Computed values

Measurements on BNbO4 (I41/amd) find a = 6.214, c = 5.476 Å (diffraction). Calculations on schiavinatoite (BNbO4) with LDA yield an a of 6.173 angstrom and a c of 5.449 angstrom.
Calculations on ZrMoN2 (space group P-6m2) with PBEsol yield an a of 2.980 angstrom and a c of 5.571 angstrom.